With r²SCAN+D3(BJ), we obtain for monoclinic In2CdGa5Se6S2 in Cm (far configuration) a shortest distance between the two Cd atoms of 4.544 Å. With PBEsol, we obtain for a neutral Te vacancy (6-fold site) in PdSnTe4 in P2/m (24-atom cell, from the pure elements) a formation energy of 1.2 eV. Calculations on rhombohedral Mg5Al9 in R-3m with optB86b-vdW yield a density of states within about 0.4 eV of the Fermi level of 0.416 states/eV per atom. With r²SCAN+rVV10, we obtain for a 2D form of monoclinic BiTe2 in C2/m (2 layers thick) a hole mass (harmonic mean over directions) of 0.188 m_e. With HSE06, we obtain for an O(P) center (next to 4 In) in monoclinic In2Ga5P3Sb4 in Cm (site fraction 1/9) (remark: doubtful) a net spin moment of the cell of 0.500 μB and a largest spin moment on one atom of 0.037 μB. With PBEsol, we obtain for trigonal GePbC(11-20) surface in P-3m1 (slab thickness = 5.8 Å) a work function of 4.6 eV. With r2SCAN, we obtain for a Cr(V) center in monoclinic MgV2P2O10 in C2/m (site fraction 1/6) a lattice constant a of 8.850 Å, a lattice constant b of 6.351 Å, a lattice constant c of 6.327 Å, a mean distance from the doped site to its nearest neighbour of 1.637 Å and a change in volume per atom of -0.398 %. Calculations on a thin (100)-oriented layer of La2Rh2Pd (approximately 9 Å thick, indexed in the ordered unit cell, with Lu on the outermost La sites) with vdW-DF-cx yield a density of states within about 0.2 eV of the Fermi level of 0.776 states/eV per atom. With r2SCAN, we obtain for monoclinic yttrium monosilicide in P21/m an elastic Debye temperature of 467.1 K. With r²SCAN+SOC, we obtain for hexagonal RhAl2 in P-62m a computed band gap of 0.0 eV. Calculations on a neutral Mo(Ti) center (site 4 of 4) in orthorhombic Ti5Mo3 in Pmm2 (32-atom host supercell, Mo-rich regime) with PET-OMAD-S (machine-learned potential) yield a formation energy of -0.3 eV. With r2SCAN, we obtain for a neutral V(Co) center (next to 6 Co, 1 Ni and 5 Pd) in monoclinic Co5Pd4Ni3 in Cm (supercell of 36 atoms) a density of states within about 0.4 eV of the Fermi level of 0.959 states/eV per atom, a spin polarisation near the Fermi level of -72.13 %, a net spin moment of the cell of 37.34 μB and a largest spin moment on one atom of 2.090 μB. With r2SCAN, we obtain for cubic HfGe in Fm-3m a computed band gap of 0.0 eV. Experimentally, HfGe (Pnma) has a band gap of 0 eV (metallic, no gap). Calculations on a Cu(Ir) center in rhombohedral Ba6IrPt2 in R-3 (site fraction 1/4) with PBEsol yield a density of states within about 0.4 eV of the Fermi level of 0.667 states/eV per atom. Calculations on Mg substituting for Sn in Ca3CoIn3Sn2 in P-62m (1 in 6) with LDA yield a density of states within about 0.4 eV of the Fermi level of 0.590 states/eV per atom. Calculations on tetragonal Ti8CoRu11Ir4Al8 in I4mm with r2SCAN yield a lattice constant a of 6.047 Å and a lattice constant c of 24.12 Å. Calculations on monoclinic Hf3Ti2S5Se5 in Cm with rVV10 yield a formation energy of -1.4 eV/atom. With r2SCAN, we obtain for triclinic La4Co3NiO10 in P-1 a magnetic moment of 0.4 μB/atom. Calculations on Sn substituting for Ga in AgCd2GaTe4 in I-42m (1 in 4) with HSE06 yield a substitution energy of 1.3 eV. With r2SCAN, we obtain for ScPO4 in Cmcm a formation energy of -3.2 eV/atom. With r²SCAN+rVV10, we obtain for Sn substituting for Ga in Ag2Ga2S3Te in C2 (1 in 8) (remark: doubtful: it includes the strain energy of another functional's geometry) a substitution energy of 1.7 eV. Calculations on monoclinic calcium metavanadate(001) surface in C2/c (slab thickness = 11.1 Å) with PBEsol yield an ionization potential of 6.8 eV. With HSE06, we obtain for a neutral V(Zr) center in a sheet of ordered Zr0.75Ti0.25S2 (supercell of 36 atoms) an electron affinity of 5.2 eV. With HSE06, we obtain for monoclinic Mo2Ru3Si3Ge2 in P2/m a density of states within about 0.4 eV of the Fermi level of 0.492 states/eV per atom.